Simulation summary

We ran PBE on AlAsO4 (I-4) (remark: doubtful) and found that its harmonic mean of the directional hole effective masses is 5.840 m0. When Hf2Zr5N7 (hafnium zirconium nitride) (C2/m) (C2/m order with 33% unlike pairs) is calculated with PBE, the N(E) within ~0.4 eV of E_F is 0.322 states/eV per atom and the energy difference ΔE with respect to the C2/m arrangement having 38% dissimilar-atom pairs is 2.038 meV per atom. When TiMoGeSi3 (C2) (-0.75% biaxial strain in the (001) plane) is calculated with RPBE, the N(E) within ~0.2 eV of E_F is 0.426 states/eV per atom, the strain energy per atom is 1.367 meV per atom and the average in-plane stress (σ_xx + σ_yy)/2 (tensile > 0) is -2.058 GPa. We ran PBE0@PBE on a sheet of WS2 (+1.5% uniaxial strain along a shortest lattice vector) and found that its theoretical lowest direct bandgap is 2.877 eV. We ran PW91 on Ba3Zr2HfO9 (barium zirconium hafnium oxide) (P-3m1) and found that its average electron effective mass is 0.49 m0. We ran HSE03 on BaAuTeF (P4/nmm) and found that its theoretical energy gap is 1.24 eV. We ran LDA on cubic K2SiF6 (+3% biaxial strain in the (001) plane, other dimensions held) and found that its strain energy per atom is 6.369 meV per atom and its average in-plane stress (σ_xx + σ_yy)/2 (tensile > 0) is 2.557 GPa. We ran PET-OMat-S (machine-learned potential) on LiNbO3-type MgSnO3 (-3% uniaxial strain along [0001], other dimensions held) and found that its strain energy per atom is 8.010 meV per atom and its σ_uniaxial (tensile > 0) is -7.566 GPa. When ordered In0.5Ga0.5As0.5Sb0.5 (Pmm2) (+1.5% biaxial strain in the (001) plane) is calculated with PBEsol+D3(BJ) (remark: without LO-TO splitting), the maximum zone-center phonon frequency (no LO-TO splitting) is 224 cm⁻¹. When ordered W0.75Mo0.25O3 (P4) (-3% biaxial strain in the (100) plane) is calculated with LDA, the theoretical lowest direct bandgap is 0.753 eV. We ran PBE on ordered Ba0.5Sr0.5ZrO3 (Amm2) (+3.38% shear strain between [100] and [010]) and found that its average electron effective mass is 0.53 m0. We ran LDA on a 2D form of ordered MoSe0.5S1.5 (+1.2% uniaxial strain along a shortest lattice vector) and found that its average electron effective mass is 0.48 m0. We ran PBE+D3(BJ) on ordered ZnS0.5Se0.5 (R3m) and found that its V/N is 21.1 Å3/atom. We ran PBE on Sn2SSe (Pmm2) (-1% biaxial strain in the (001) plane) and found that its V/N is 26.5 Å3/atom. When intermetallic Co2PtNi5 (P4/mmm) is calculated with PBE, the N(E) within ~0.2 eV of E_F is 1.443 states/eV per atom, the DOS spin polarization near E_F is -76.71 % and the largest on-site spin moment is 1.706 μ_B. We ran LDA on Fe2GaAs (iron gallium arsenide) (P2_1) and found that its shortest Ga–X distance (X in the first shell) is 2.358 Å and its longest Ga bond length in the first coordination shell is 2.862 Å. When CSi5 (I-4m2) (+2.25% shear strain between [100] and [001]) is calculated with PBEsol, the theoretical energy gap is 0.00 eV. We ran PBE on InAlSb2 (P-4m2) and found that its second-order elastic constant C33 is 64.96 GPa, its second-order elastic constant C44 is 30.75 GPa, its VRH Poisson's ratio is 0.267, its calculated Vickers hardness (empirical relation) is 3.650 GPa, its isotropic aggregate V_P is 3.950 km s⁻¹ and its polycrystalline shear wave velocity is 2.228 km s⁻¹. We ran PBE on GaSb (gallium antimonide) (on the lattice of AlSb) (remark: without LO-TO splitting) and found that its maximum zone-center phonon frequency (no LO-TO splitting) is 210 cm⁻¹. Measurements on GaSb (F-43m) find a highest zone-centre phonon of 226 cm⁻¹ (by Raman scattering, on a bulk sample). We ran revPBE on Al3B5C (Amm2) and found that its N(E) within ~0.2 eV of E_F is 0.173 states/eV per atom. When TaSbO5 (I4mm) is calculated with SevenNet-0 (machine-learned potential) (remark: without LO-TO splitting), the maximum zone-center phonon frequency (no LO-TO splitting) is 996 cm⁻¹. We ran r²SCAN+D3(BJ) on ZrCl3 (zirconium chloride) (P6_3/mcm) (+1.6% biaxial strain in the (0001) plane) and found that its unit-cell parameter a is 6.445 Å, its c-axis lattice parameter is 5.997 Å, its ρ_calc is 3.042 g/cc, its average nearest-neighbor distance ⟨d_NN⟩ is 2.545 Å, its shortest Zr–X distance (X in the first shell) is 2.545 Å and its longest Zr bond length in the first coordination shell is 2.545 Å. In the lab, unstrained ZrCl3 (phase not stated) shows a density of 3 g/cm³ (291 K). In the lab, unstrained ZrCl3 (β, P63/mcm) shows a = 6.384, c = 6.134 Å. We ran r²SCAN+rVV10 on FePtPdNi (P2/m) and found that its net magnetization is 1.21 μB/atom. We ran PBE on ordered MgSe0.4Te0.6 (R-3m) (remark: doubtful: the cell isn't fully relaxed) and found that its V/N is 25.0 Å3/atom.